Computed values

With r²SCAN+rVV10, we obtain for trigonal Y2PI2 (space group P-3m1) a mean atomic volume of 30.5 Å³ per atom.
In experiments on NaAuF4 (I4/mcm), the volume is 13.90 Å³/atom (diffraction). Calculations on tetragonal NaAuF4 (space group I4/mcm) with r²SCAN yield a mean atomic volume of 13.7 Å³ per atom.
With vdW-DF-cx, we obtain for InOBr (space group Pmmn) a mean atomic volume of 21.7 Å³ per atom.
With r²SCAN, we obtain for orthorhombic Sn3SeS2 (space group Cmc2_1) a mean atomic volume of 26.8 Å³ per atom.
With r²SCAN+rVV10, we obtain for triclinic Hg2TaOF4 (space group P-1) a mean atomic volume of 17.1 Å³ per atom.
With r²SCAN+rVV10, we obtain for orthorhombic RhAsO (space group Pca2_1) a mean atomic volume of 13.2 Å³ per atom.
Calculations on Sc2O2ICl (space group Pmm2) with r²SCAN+D4 yield a mean atomic volume of 20.9 Å³ per atom.
As measured, Rb2CaH4 (I4/mmm) has a volume of 21.57 Å³/atom (diffraction). With r²SCAN, we obtain for tetragonal Rb2CaH4 (space group I4/mmm) a mean atomic volume of 21.3 Å³ per atom.
With r²SCAN+rVV10, we obtain for tetragonal Tl2FeGaSe4 (space group P-4m2) a mean atomic volume of 25.4 Å³ per atom.
Calculations on triclinic NbI5Cl6 (space group P-1) with r²SCAN+rVV10 yield a mean atomic volume of 34.9 Å³ per atom.
With r²SCAN, we obtain for In2TiO5 (space group Pnma) a mean atomic volume of 11.9 Å³ per atom.
With r²SCAN, we obtain for tetragonal MgZrIr2 (space group P4/mmm) a mean atomic volume of 16.2 Å³ per atom.
In the lab, In2Se3 (R-3m) shows a volume of 27.85 Å³/atom (diffraction). With r²SCAN, we obtain for In2Se3 (space group C2/m) a mean atomic volume of 27.5 Å³ per atom.
With r²SCAN, we obtain for triclinic Y2ZrO5 (space group P-1) a mean atomic volume of 13.7 Å³ per atom.
With r²SCAN, we obtain for KWSe2 (space group P-1) a mean atomic volume of 22.4 Å³ per atom.
With r²SCAN, we obtain for tetragonal Ca4BiSbO (space group I4mm) a mean atomic volume of 26.1 Å³ per atom.
With r²SCAN, we obtain for trigonal BaBeGeO4 (space group P3) a mean atomic volume of 14.6 Å³ per atom.
With r²SCAN+D4, we obtain for tetragonal AcHO (space group P4_2/mmc) a mean atomic volume of 16.9 Å³ per atom.
Calculations on trigonal TiNb16Cu (space group P-31m) with r²SCAN yield a mean atomic volume of 17.6 Å³ per atom.
With r²SCAN, we obtain for PdCu2H2 (space group I-4m2) a mean atomic volume of 9.2 Å³ per atom.
Experimentally, ThC2 (C2/c) has a volume of 14.69 Å³/atom (diffraction). Calculations on tetragonal ThC2 (space group I4/mmm) with vdW-DF3-opt2 yield a mean atomic volume of 15.2 Å³ per atom.
As measured, MnTe (Fm-3m) has a volume of 26.73 Å³/atom (diffraction). With r²SCAN+rVV10, we obtain for rock-salt MnTe a mean atomic volume of 24.3 Å³ per atom.
Calculations on TlPbTeI (space group Ama2) with r²SCAN+rVV10 yield a mean atomic volume of 36.2 Å³ per atom.
Calculations on rhombohedral ScRh3H3 (space group R3m) with r²SCAN yield a mean atomic volume of 10.0 Å³ per atom.
Calculations on K3Cu3Sb2 (space group R-3m) with r²SCAN yield a mean atomic volume of 28.1 Å³ per atom.
Calculations on orthorhombic NaSbBr2F2 (space group Cmm2) with r²SCAN yield a mean atomic volume of 25.5 Å³ per atom.
Calculations on hexagonal Dy2Ni2As (space group P6_3/mmc) with r²SCAN yield a mean atomic volume of 19.8 Å³ per atom.
Calculations on SrGeS2 (space group P21/c) with r²SCAN+rVV10 yield a mean atomic volume of 24.3 Å³ per atom.
Calculations on Cu3TaPdTe4 (space group Cm) with r²SCAN yield a mean atomic volume of 24.2 Å³ per atom.
Calculations on rhombohedral SrCu2Al (space group R-3m) with r²SCAN yield a mean atomic volume of 21.1 Å³ per atom.
Calculations on trigonal Li4BaAl (space group P-3m1) with r²SCAN yield a mean atomic volume of 26.9 Å³ per atom.
With r²SCAN+rVV10, we obtain for monoclinic LiAgAs2Te4 (space group Cm) a mean atomic volume of 26.6 Å³ per atom.